formula  space group  case  theory  remark  result  experiment
ferroelectric orthorhombic hafnium dioxide  -  (100) slab, d<sub>slab</sub> = 10.5 Å  PET-OMAD-S (machine-learned potential)  doubtful: the cells may differ in a second way, such as a distortion that only some of them made, so their differences needn't come from the stated change  E<sub>surf</sub> 1.48 J/m^2  -
Ge<sub>2</sub>Si<sub>3</sub>C<sub>3</sub>Sn<sub>2</sub>  R3m  arsenic at the tin position (AsSn) (3-fold site), sublattice concentration 1/8  PBE  -  DOS within ~0.4 eV of E<sub>F</sub> 0.159 states/eV per atom  -
W3Mo2  C2/m  (100) surface, 3.5 Å film  PBEsol  -  mean distance to the closest neighbouring atom 2.468 angstrom; slab thickness d between the centres of the outermost atoms 2.110 angstrom; minimum distance between any two atoms 2.418 angstrom  -
Sn<sub>3</sub>SiGeC<sub>3</sub>  P3m1  2D form, 1-layer-thick film  revPBE  doubtful  workfunction 3.98 eV  -
O3-sodium cobalt oxide  R-3m  (11-20) slab, d<sub>slab</sub> = 7.2 Å  r2SCAN  -  electron affinity χ 3.12 eV  -
cubic gallium(III) phosphide  -  (110) slab, d<sub>slab</sub> = 11.7 Å  revPBE  -  calculated band-gap energy 1.28 eV  bulk GaP (cubic, F-43m): band gap = 2.26 eV (300 K)
Cs2SnI4Cl2  I4/mmm  -  PBE  doubtful  direction-averaged hole mass m<sub>h</sub> (harmonic mean) 0.876 m₀  -
GeSiO<sub>4</sub>  P2<sub>1</sub>/c  (010) slab, d<sub>slab</sub> = 8.7 Å  PBE  -  mean distance to the closest neighbouring atom 1.776 angstrom; slab thickness d between the centres of the outermost atoms 8.453 angstrom; minimum distance between any two atoms 1.715 angstrom  -
PtGeSe  Pca2<sub>1</sub>  -  PBEsol  -  cell parameter a 6.012 angstrom; b 6.054 angstrom; c lattice constant 5.987 angstrom; ρ 10.57 g/cm3; mean distance to the closest neighbouring atom 2.467 angstrom; minimum distance between any two atoms 2.463 angstrom  a = 6.015, b = 6.072, c = 5.992 Å (diffraction, on the paper's own axes), density = 10.57 g/cm³ (X-ray density)
GaAlN<sub>2</sub>  P4/mmm  (110) slab, d<sub>slab</sub> = 6.2 Å  PBEsol  -  calculated E<sub>g</sub> (direct) 1.324 eV  -
ZrCuSi<sub>2</sub>  P4/nmm  -  PBEsol  -  cell parameter a 3.674 angstrom; c lattice constant 8.968 angstrom; ρ 5.786 g/cm3; mean distance to the closest neighbouring atom 2.529 angstrom; minimum distance between any two atoms 2.394 angstrom  -
BaSr<sub>3</sub>Mg<sub>2</sub>P<sub>3</sub>Cl<sub>3</sub>  Cm  -  SevenNet-0 (machine-learned potential)  -  V/N 30.4 Å³ per atom  -
V<sub>2</sub>FePd  P4/mmm  (110) slab, d<sub>slab</sub> = 5.7 Å  PBE  doubtful  workfunction 4.48 eV  -
GeSiCSn  P3m1  -  PBEsol  -  cell parameter a 3.703 angstrom; c lattice constant 6.172 angstrom; ρ 5.243 g/cm3; mean distance to the closest neighbouring atom 2.099 angstrom; minimum distance between any two atoms 1.905 angstrom  -
MgW  -  (100)-oriented film, thickness t ≈ 12 Å  PBE  -  DOS within ~0.2 eV of E<sub>F</sub> 0.792 states/eV per atom  -
Nb<sub>2</sub>S<sub>3</sub>Se  P3m1  neutral selenium monovacancy (VSe), relative to the pure elements, supercell of 24 atoms  optB88-vdW  doubtful: it includes the strain energy of another functional's geometry  formation enthalpy 1.85 eV  -